With DFT (r2SCAN), we obtain for La3Pt4In7 (C2/m) a shear modulus of 28 GPa and a Young's modulus of 76 GPa. Calculations on LaBiO3 (R3c) with r²SCAN, of the electrons alone, at long wavelengths yield a birefringence of 0.047 and a refractive index of 2.257. Calculations on NaMn3(CO3)4 (C2) with r²SCAN+U yield a calculated band gap of 0.00 eV. Calculations on Mg2TiO4 (dimagnesium titanate) (Fd-3m) (temperature: 300, mass of: Mg, mass: 50.9) with Boltzmann equation in PET-OMat, on a structure that the potential relaxed and DFT didn't, with Mg's mass set to 50.9 yield a share of the lattice thermal conductivity that is tunnelling between modes at 300 K by the Boltzmann equation in a learned potential, with one element's mass changed of 3.57 %, a share of the heat-carrying phonons' scattering that is by four-phonon collisions at 300 K by the Boltzmann equation in a learned potential, with one element's mass changed of 4.5 %, a free path beyond which half of the heat is carried at 300 K by the Boltzmann equation in a learned potential, with one element's mass changed of 71.3 nm, a lattice thermal conductivity along a at 300 K by the Boltzmann equation in a learned potential, with one element's mass changed of 16.66 W/(m K), a lattice thermal conductivity along b at 300 K by the Boltzmann equation in a learned potential, with one element's mass changed of 16.66 W/(m K) and a lattice thermal conductivity along c at 300 K by the Boltzmann equation in a learned potential, with one element's mass changed of 16.66 W/(m K). As measured, YNbO4 (C2/c) has a band gap of 4.1 eV (powder, absorption edge and luminescence excitation). With an optimally tuned hybrid with spin-orbit coupling, we obtain for monoclinic yttrium orthoniobate a calculated band gap of 5.83 eV. With a photodiode's simulation (drift-diffusion, with HSE06's gap and AMSET on r²SCAN's bands), we obtain for Mg2CdSe3 (Cmc21) (wavelength: 470, thickness: 500, diameter: 20, bias: 1.2, gap: HSE06, bands: semilocal) (remark: for evenly absorbed light, since the calculation absorbs none) a photodiode bandwidth of 8.11 GHz and a saturation current density of 2162.8 A/cm². With r²SCAN+U, we obtain for V5O12 (P21/c) a volume of 14.7 Å³/atom. Calculations on Mg4TiN4 (P-1) with derived from AMSET without the carriers' screening of phonons (r²SCAN's bands fitted to HSE06's, with spin-orbit coupling), and from the phonons' Boltzmann equation (r²SCAN) yield a peak figure of merit with holes at 900 K for the lattice scaled from 300 K of 0.064. Calculations on TiVC2 (R-3m) with DFT (r2SCAN) yield a resistivity at 300 K of a square wire 8 nm wide in r2SCAN, with any correction for spin-orbit coupling of 38.9 μΩ cm, a Drude lifetime of the electrons at 300 K in r2SCAN, with any correction for spin-orbit coupling of 7.5 fs, a phonon-limited resistivity at 77 K by Ziman's formula in r2SCAN, with any correction for spin-orbit coupling of 1.88 μΩ cm, a plasma energy in r2SCAN, with any correction for spin-orbit coupling of 4.84 eV, a rise of the phonon-limited resistivity with temperature at 300 K in r2SCAN, with any correction for spin-orbit coupling of 0.464 % per K and a ratio of the highest to the lowest resistivity by direction in r2SCAN, with any correction for spin-orbit coupling of 1.17. With DFT (r2SCAN), we obtain for Cs2Zn3S4 (Ibam) a volume of 25.7 Å³/atom. Calculations on Heusler Co2TiSn (Fm-3m) with DFT (r2SCAN) yield a shear modulus of 92 GPa and a Young's modulus of 234 GPa. Calculations on chalcopyrite zinc tin diphosphide (temperature: 300, mass of: Zn, mass: 112.4) with Boltzmann equation in r²SCAN+rVV10, with Zn's mass set to 112.4 yield a share of the lattice thermal conductivity that is tunnelling between modes at 300 K by the Boltzmann equation in r2SCAN, with one element's mass changed of 0.74 %, a share of the heat-carrying phonons' scattering that is by four-phonon collisions at 300 K by the Boltzmann equation in r2SCAN, with one element's mass changed of 13.1 %, a free path beyond which half of the heat is carried at 300 K by the Boltzmann equation in r2SCAN, with one element's mass changed of 324.9 nm, a lattice thermal conductivity along a at 300 K by the Boltzmann equation in r2SCAN, with one element's mass changed of 30.79 W/(m K), a lattice thermal conductivity along b at 300 K by the Boltzmann equation in r2SCAN, with one element's mass changed of 30.79 W/(m K) and a lattice thermal conductivity along c at 300 K by the Boltzmann equation in r2SCAN, with one element's mass changed of 32.44 W/(m K).